Computed values

Crystal	Symmetry	Method	Bulk modulus B_0 [GPa]	experiment
AgCu2Pt	P2/m, No. 10	EAM (force field)	127	-
Co6MoNb	P4/mmm, No. 123	PBEsol	254	-
Sr4SeS3	Cmmm	LDA+SOC	56	-
SrH2	Fm-3m	PET-OMAD-S (machine-learned potential)	36	SrH2 (P63/mmc): bulk modulus = 42.4 GPa (extrapolated to zero pressure from above about 7 GPa, at room temperature, by x-ray diffraction under compression, on a powder)